Computed values

Q: What does PBEsol give for Ti2VAu in Ama2?
A: The electron-phonon resistivity at 300 K is 43.4 μΩ·cm.

Task: estimate the PBEsol result for ZrNiAgAl in P-6m2.
Answer: electron-phonon resistivity at 300 K 48.8 μΩ·cm

Task: estimate the r2SCAN result for Ti2Si in I4/mcm.
Answer: electron-phonon resistivity at 300 K 26.3 μΩ·cm

Q: What does PBEsol give for Y2PTe in R-3m?
A: The electron-phonon resistivity at 300 K is 21.6 μΩ·cm.

Q: What does PBEsol give for MgCo6P4 in P-6m2?
A: The electron-phonon resistivity at 300 K is 50.9 μΩ·cm.

Task: estimate the PBEsol result for IrRh2Ga3 in P4/mmm.
Answer: electron-phonon resistivity at 300 K 13.6 μΩ·cm

Task: estimate the PBEsol result for LuGa3Al2 in P-3m1.
Answer: electron-phonon resistivity at 300 K 16.0 μΩ·cm

Task: estimate the r2SCAN result for Ta4GeC2P in P-6m2.
Answer: electron-phonon resistivity at 300 K 21.7 μΩ·cm

Q: What does PBEsol give for Sc4Ir2Au in R-3m?
A: The electron-phonon resistivity at 300 K is 17.7 μΩ·cm.

Task: estimate the r2SCAN result for Mo2RhPt in Pmmm.
Answer: electron-phonon resistivity at 300 K 18.7 μΩ·cm

Task: estimate the r2SCAN result for SrTiPd2Al in I-4m2 (on the lattice of SrScPd2Al).
Answer: electron-phonon resistivity at 300 K 112.5 μΩ·cm

Task: estimate the PBEsol result for IrRh2Zn in I4/mmm.
Answer: electron-phonon resistivity at 300 K 11.1 μΩ·cm

Task: estimate the r2SCAN result for WRu in P-1.
Answer: electron-phonon resistivity at 300 K 19.8 μΩ·cm

Task: estimate the r2SCAN result for CuSiP2 in P-4m2.
Answer: electron-phonon resistivity at 300 K 26.2 μΩ·cm

Task: estimate the r2SCAN result for LaInGe in C2/m.
Answer: electron-phonon resistivity at 300 K 69.8 μΩ·cm

Task: estimate the r2SCAN result for Sc3RhGa2 in P4/mmm (remark: doubtful: the k-mesh, or the interpolation on it, may be too coarse).
Answer: electron-phonon resistivity at 300 K 28.8 μΩ·cm

Q: What does r2SCAN give for Y4CS2 in Cmmm?
A: The electron-phonon resistivity at 300 K is 32.5 μΩ·cm.

Q: What does PBEsol give for LaTiPt2Ge2 in P-3m1 (on the lattice of LaScPt2Ge2)?
A: The electron-phonon resistivity at 300 K is 57.8 μΩ·cm.

Task: estimate the r2SCAN result for TaTiN2 in P321 (lattice fixed to that of TaMoN2).
Answer: electron-phonon resistivity at 300 K 49.1 μΩ·cm

Q: What does PBEsol give for YTi2Al4 in I4/mmm?
A: The electron-phonon resistivity at 300 K is 46.3 μΩ·cm.

Task: estimate the r2SCAN result for Sr2MgAu in Amm2.
Answer: electron-phonon resistivity at 300 K 29.3 μΩ·cm

Task: estimate the PBEsol result for TiNb2N3 in P6_3/mmc.
Answer: electron-phonon resistivity at 300 K 25.3 μΩ·cm

Task: estimate the PBEsol result for HfNi6Al in P-6m2.
Answer: electron-phonon resistivity at 300 K 27.1 μΩ·cm

Task: estimate the PBEsol result for ordered VGe0.5Si1.5 in Amm2.
Answer: electron-phonon resistivity at 300 K 11.5 μΩ·cm

Task: estimate the r2SCAN result for TiWInC in P6_3mc.
Answer: electron-phonon resistivity at 300 K 26.2 μΩ·cm

Task: estimate the r2SCAN result for BaAuInGa2 in Imm2.
Answer: electron-phonon resistivity at 300 K 21.6 μΩ·cm

Q: What does PBEsol give for MoRu in P-6m2?
A: The electron-phonon resistivity at 300 K is 15.6 μΩ·cm.

Q: What does r2SCAN give for HfMoB2 in Amm2?
A: The electron-phonon resistivity at 300 K is 16.4 μΩ·cm.

Task: estimate the PBEsol result for LuNi2B2C in I4/mmm.
Answer: electron-phonon resistivity at 300 K 39.1 μΩ·cm
Experiment gives it a resistivity of 36 μΩ cm (single crystal, 300 K, dc transport).

Task: estimate the r2SCAN result for Sc3Sb2Se in P-3m1 (lattice fixed to that of Y3Sb2Se).
Answer: electron-phonon resistivity at 300 K 54.5 μΩ·cm

Q: What does r2SCAN give for WTiSi in Pmmn (lattice fixed to that of WMoSi)?
A: The electron-phonon resistivity at 300 K is 60.1 μΩ·cm.

Q: What does PBEsol give for HfTiN2 in I41/amd?
A: The electron-phonon resistivity at 300 K is 20.6 μΩ·cm.